Sr₂CuAuO₄ (C2/m, No. 12)
functional: GGA-PBEsol
V/N: 14.7 Å³ per atom

CuAl₄Sb₄Te (Cm, No. 8)
functional: GGA-PBEsol
V/N: 28.2 Å³ per atom

MoCo₅Al₂ (R3̄m, No. 166)
functional: MACE-MPA-0 (machine-learned potential)
V/N: 12.0 Å³ per atom

ScRh₂CoB (P4/mmm, No. 123)
functional: PET-OMat-S (machine-learned potential)
V/N: 13.2 Å³ per atom

Ba3Al2In4 (C2/m)
functional: HSEsol
V/N: 31.2 Å³ per atom

ZnCdTaN₃ (Cm, No. 8)
functional: SevenNet-0+D3(BJ) (machine-learned potential)
V/N: 14.1 Å³ per atom

CoNi₅ (P2/m, No. 10)
functional: SevenNet-l3i5 (machine-learned potential)
V/N: 10.8 Å³ per atom

tetragonal PdF₂, rutile-type starting structure
functional: GGA-PBEsol
V/N: 13.5 Å³ per atom
lab value: volume = 13.87 Å³/atom (diffraction)

VSnO4 (Pmn21)
functional: HSE
V/N: 12.1 Å³ per atom

ordered Ba₀.₅Ca₀.₅Mn₂As₂ (Pm, No. 6), (001)-plane biaxial strain: -1%
functional: GGA-PBEsol
V/N: 18.6 Å³ per atom

B1 TlCl, (110)-plane biaxial strain: +2%
functional: GAM
V/N: 36.9 Å³ per atom
lab value: unstrained TlCl (Pm-3m): volume = 29.68 Å³/atom (diffraction)

TaRh (P21/m)
functional: GGA-PBEsol
V/N: 15.5 Å³ per atom

Ba₂TlSbO₆ (R3̄, No. 148)
functional: GGA-PBEsol
V/N: 14.8 Å³ per atom

FeSeO (P2₁/c, No. 14), (100)-plane biaxial strain: -1.2%
functional: HSE
V/N: 11.9 Å³ per atom

ordered Mg₀.₂Hg₀.₈S₀.₂Te₀.₈ (Imm2, No. 44)
functional: PET-OMAD-S (machine-learned potential)
V/N: 32.1 Å³ per atom

Cu2CdSiSe2Te2 (Fmm2), -1.5% biaxial strain in the (100) plane
functional: r²SCAN
V/N: 24.7 Å³ per atom

PdAu2Al4 (R-3m)
functional: N12
V/N: 17.5 Å³ per atom

Cd₂BiSbO₆ (R3̄, No. 148)
functional: PET-OMat-S (machine-learned potential)
V/N: 14.7 Å³ per atom

C₈H₁₆N₂O₈S₂ (P1̄, No. 2), under 4.5 GPa
functional: rVV10
V/N: 7.9 Å³ per atom
lab value: C8H16N2O8S2 (P-1) at ambient pressure: volume = 9.32 Å³/atom (295 K, diffraction)

RuRh₈ (I4/mmm, No. 139), (001)-plane biaxial strain: +2%
functional: GGA-PBEsol
V/N: 13.8 Å³ per atom

Ga3B3As4Bi2 (P3m1), +1.5% uniaxial strain along [11-20]
functional: GGA-PBEsol
V/N: 20.7 Å³ per atom

HfCrN (P4/nmm, No. 129), under uniaxial strain of +1% in the [001] direction
functional: PET-OMAD-S (machine-learned potential)
V/N: 11.7 Å³ per atom

CoPt₂Ni₉ (P4/mmm, No. 123), under uniaxial strain of +1.6% in the [100] direction
functional: SevenNet-0 (machine-learned potential)
V/N: 11.7 Å³ per atom

ordered Hg₀.₃₇₅Mg₀.₆₂₅S₀.₈₇₅Se₀.₁₂₅ (P3m1, No. 156), (0001)-plane biaxial strain: +1%
functional: r²SCAN
V/N: 24.6 Å³ per atom